ZnNi<sub>4</sub>Sc in F-43m, #216 | SevenNet-l3i5 (machine-learned potential) | longitudinal wave speed c<sub>L</sub> in a polycrystal 5.615 km s⁻¹ | S-wave velocity of the polycrystalline material 2.700 km s⁻¹ | Debye temperature Θ<sub>D</sub> from the average sound velocity 385.9 K
Ni<sub>7</sub>Fe<sub>5</sub> in Cmmm, #65 | r²SCAN | longitudinal wave speed c<sub>L</sub> in a polycrystal 5.726 km s⁻¹ | S-wave velocity of the polycrystalline material 2.710 km s⁻¹ | Debye temperature Θ<sub>D</sub> from the average sound velocity 407.1 K
Al<sub>4</sub>InAsPSb<sub>3</sub> in P1, #1, P1 site ordering, fraction of unlike pairs = 80% | PET-OMAD-S+D3(BJ) (machine-learned potential) | longitudinal wave speed c<sub>L</sub> in a polycrystal 4.670 km s⁻¹ | S-wave velocity of the polycrystalline material 2.480 km s⁻¹ | Debye temperature Θ<sub>D</sub> from the average sound velocity 279.2 K
HgPd<sub>7</sub> in Fm-3m, #225 | PBEsol | longitudinal wave speed c<sub>L</sub> in a polycrystal 4.477 km s⁻¹ | S-wave velocity of the polycrystalline material 2.031 km s⁻¹ | Debye temperature Θ<sub>D</sub> from the average sound velocity 275.6 K
Pt | PET-OMat-S (machine-learned potential) | longitudinal wave speed c<sub>L</sub> in a polycrystal 3.879 km s⁻¹ | S-wave velocity of the polycrystalline material 1.491 km s⁻¹ | Debye temperature Θ<sub>D</sub> from the average sound velocity 201.3 K; vs experiment: longitudinal speed of sound = 3.96 km/s (298 K), transverse speed of sound = 1730 m/s, or 1.73 km/s (293 K), Debye temperature = 237 K (compiled low-temperature limit)
TiVO4 in Pmc21 | PBEsol | longitudinal wave speed c<sub>L</sub> in a polycrystal 6.116 km s⁻¹ | S-wave velocity of the polycrystalline material 3.589 km s⁻¹ | Debye temperature Θ<sub>D</sub> from the average sound velocity 534.9 K
CrRbTeO<sub>6</sub> in P312, #149 | PBEsol | longitudinal wave speed c<sub>L</sub> in a polycrystal 4.508 km s⁻¹ | S-wave velocity of the polycrystalline material 2.348 km s⁻¹ | Debye temperature Θ<sub>D</sub> from the average sound velocity 312.2 K
Ti<sub>2</sub>Sc<sub>2</sub>O<sub>7</sub> in Fd-3m, #227 | SevenNet-l3i5 (machine-learned potential) | longitudinal wave speed c<sub>L</sub> in a polycrystal 8.729 km s⁻¹ | S-wave velocity of the polycrystalline material 4.638 km s⁻¹ | Debye temperature Θ<sub>D</sub> from the average sound velocity 694.6 K
WVO<sub>4</sub> in Pmn2<sub>1</sub>, #31 | PBEsol | longitudinal wave speed c<sub>L</sub> in a polycrystal 4.873 km s⁻¹ | S-wave velocity of the polycrystalline material 2.719 km s⁻¹ | Debye temperature Θ<sub>D</sub> from the average sound velocity 403.3 K
CrLiRb<sub>2</sub>H<sub>6</sub> in P-3m1, #164 | PBEsol | longitudinal wave speed c<sub>L</sub> in a polycrystal 3.394 km s⁻¹ | S-wave velocity of the polycrystalline material 1.944 km s⁻¹ | Debye temperature Θ<sub>D</sub> from the average sound velocity 261.7 K
Pb<sub>3</sub>GeO in Pm-3m, #221 | MACE-MPA-0 (machine-learned potential) | longitudinal wave speed c<sub>L</sub> in a polycrystal 3.123 km s⁻¹ | S-wave velocity of the polycrystalline material 1.297 km s⁻¹ | Debye temperature Θ<sub>D</sub> from the average sound velocity 149.1 K
Mo<sub>2</sub>Zr in Fd-3m, #227, with the lattice vectors of ZrCo<sub>2</sub> | MACE-MPA-0 (machine-learned potential) | longitudinal wave speed c<sub>L</sub> in a polycrystal 7.084 km s⁻¹ | S-wave velocity of the polycrystalline material 3.041 km s⁻¹ | Debye temperature Θ<sub>D</sub> from the average sound velocity 425.6 K; vs experiment: unstrained Mo2Zr (C15 Laves, Fd-3m): longitudinal speed of sound = 5733 m/s (polycrystal, 0.7% porosity, sample contains 5% Mo, pulse-echo ultrasound), transverse speed of sound = 2762 m/s (polycrystal, 0.7% porosity, sample contains 5% Mo, pulse-echo ultrasound)
Nb6MnMg in Pm-3, on the lattice of Nb6MnAl | PET-OMat-S (machine-learned potential) | longitudinal wave speed c<sub>L</sub> in a polycrystal 5.294 km s⁻¹ | S-wave velocity of the polycrystalline material 2.164 km s⁻¹ | Debye temperature Θ<sub>D</sub> from the average sound velocity 283.1 K
Ga4As3Bi in P-43m | PBEsol | longitudinal wave speed c<sub>L</sub> in a polycrystal 4.174 km s⁻¹ | S-wave velocity of the polycrystalline material 2.358 km s⁻¹ | Debye temperature Θ<sub>D</sub> from the average sound velocity 267.8 K
A-site-ordered perovskite Cu<sub>3</sub>V<sub>4</sub>YO<sub>12</sub> | PET-OMat-S (machine-learned potential) | longitudinal wave speed c<sub>L</sub> in a polycrystal 7.657 km s⁻¹ | S-wave velocity of the polycrystalline material 4.024 km s⁻¹ | Debye temperature Θ<sub>D</sub> from the average sound velocity 618.4 K
NbTa<sub>4</sub>CrGe<sub>6</sub> in P2/m, #10 | PBEsol | longitudinal wave speed c<sub>L</sub> in a polycrystal 4.547 km s⁻¹ | S-wave velocity of the polycrystalline material 2.230 km s⁻¹ | Debye temperature Θ<sub>D</sub> from the average sound velocity 288.6 K
AgPd<sub>2</sub>Eu<sub>2</sub> in C2/c, #15 | r²SCAN | longitudinal wave speed c<sub>L</sub> in a polycrystal 3.216 km s⁻¹ | S-wave velocity of the polycrystalline material 1.567 km s⁻¹ | Debye temperature Θ<sub>D</sub> from the average sound velocity 184.5 K
UCo4Ga in F-43m | PET-OMat-S (machine-learned potential) | longitudinal wave speed c<sub>L</sub> in a polycrystal 4.620 km s⁻¹ | S-wave velocity of the polycrystalline material 2.069 km s⁻¹ | Debye temperature Θ<sub>D</sub> from the average sound velocity 293.7 K
Ni<sub>2</sub>La<sub>2</sub>O<sub>7</sub> in Fd-3m, #227 | PET-OMAD-S (machine-learned potential) | longitudinal wave speed c<sub>L</sub> in a polycrystal 5.596 km s⁻¹ | S-wave velocity of the polycrystalline material 2.649 km s⁻¹ | Debye temperature Θ<sub>D</sub> from the average sound velocity 386.2 K
MnCrTa<sub>2</sub> in Fm-3m, #225 | SevenNet-l3i5 (machine-learned potential) | longitudinal wave speed c<sub>L</sub> in a polycrystal 4.754 km s⁻¹ | S-wave velocity of the polycrystalline material 1.525 km s⁻¹ | Debye temperature Θ<sub>D</sub> from the average sound velocity 211.1 K
NiCo<sub>5</sub> in Cmmm, #65 | PBEsol | longitudinal wave speed c<sub>L</sub> in a polycrystal 6.484 km s⁻¹ | S-wave velocity of the polycrystalline material 3.508 km s⁻¹ | Debye temperature Θ<sub>D</sub> from the average sound velocity 534.0 K
WCo7 in Fm-3m | EAM (force field) | longitudinal wave speed c<sub>L</sub> in a polycrystal 4.803 km s⁻¹ | S-wave velocity of the polycrystalline material 2.135 km s⁻¹ | Debye temperature Θ<sub>D</sub> from the average sound velocity 314.5 K
RhMnZrGe in F-43m, #216, with the lattice vectors of TiMnRhGe | PET-OMat-S+D3(BJ) (machine-learned potential) | longitudinal wave speed c<sub>L</sub> in a polycrystal 6.992 km s⁻¹ | S-wave velocity of the polycrystalline material 3.532 km s⁻¹ | Debye temperature Θ<sub>D</sub> from the average sound velocity 502.3 K
CdAg<sub>2</sub>SiS<sub>2</sub>Se<sub>2</sub> in C2, #5 | PBEsol | longitudinal wave speed c<sub>L</sub> in a polycrystal 3.975 km s⁻¹ | S-wave velocity of the polycrystalline material 1.789 km s⁻¹ | Debye temperature Θ<sub>D</sub> from the average sound velocity 210.8 K
CoNb<sub>7</sub> in Im-3m, #229 | PET-OMat-S (machine-learned potential) | longitudinal wave speed c<sub>L</sub> in a polycrystal 5.100 km s⁻¹ | S-wave velocity of the polycrystalline material 1.952 km s⁻¹ | Debye temperature Θ<sub>D</sub> from the average sound velocity 254.8 K
TiNiCo2 in P4/mmm | r²SCAN (remark: doubtful) | longitudinal wave speed c<sub>L</sub> in a polycrystal 6.281 km s⁻¹ | S-wave velocity of the polycrystalline material 3.475 km s⁻¹ | Debye temperature Θ<sub>D</sub> from the average sound velocity 509.6 K
antifluorite Mg<sub>2</sub>Ge, with the lattice vectors of Mg<sub>2</sub>Si | PBEsol | longitudinal wave speed c<sub>L</sub> in a polycrystal 6.035 km s⁻¹ | S-wave velocity of the polycrystalline material 3.749 km s⁻¹ | Debye temperature Θ<sub>D</sub> from the average sound velocity 445.4 K; vs experiment: unstrained Mg2Ge (Fm-3m): Debye temperature = 488 K
AgNi4Sn in F-43m | SevenNet-l3i5 (machine-learned potential) | longitudinal wave speed c<sub>L</sub> in a polycrystal 4.900 km s⁻¹ | S-wave velocity of the polycrystalline material 2.147 km s⁻¹ | Debye temperature Θ<sub>D</sub> from the average sound velocity 302.4 K
NbC in F-43m, #216 | PBEsol | longitudinal wave speed c<sub>L</sub> in a polycrystal 7.003 km s⁻¹ | S-wave velocity of the polycrystalline material 3.274 km s⁻¹ | Debye temperature Θ<sub>D</sub> from the average sound velocity 457.2 K; vs experiment: NbC (Fm-3m): Debye temperature = 761 K (calorimetric, per gram-atom basis, average or preferred value, low-temperature heat capacity)
NiCoMo<sub>2</sub>Si<sub>2</sub> in F-43m, #216 | PET-OMat-S (machine-learned potential) | longitudinal wave speed c<sub>L</sub> in a polycrystal 5.720 km s⁻¹ | S-wave velocity of the polycrystalline material 2.396 km s⁻¹ | Debye temperature Θ<sub>D</sub> from the average sound velocity 331.9 K
HfSi<sub>3</sub>C<sub>4</sub> in P-43m, #215, Imm2 site ordering, fraction of unlike pairs = 50% | LDA | longitudinal wave speed c<sub>L</sub> in a polycrystal 7.630 km s⁻¹ | S-wave velocity of the polycrystalline material 4.054 km s⁻¹ | Debye temperature Θ<sub>D</sub> from the average sound velocity 599.0 K
NiGeO3 in R32, R32 order with 88% unlike pairs | PBEsol (remark: not the ground state) | longitudinal wave speed c<sub>L</sub> in a polycrystal 7.530 km s⁻¹ | S-wave velocity of the polycrystalline material 4.051 km s⁻¹ | Debye temperature Θ<sub>D</sub> from the average sound velocity 637.2 K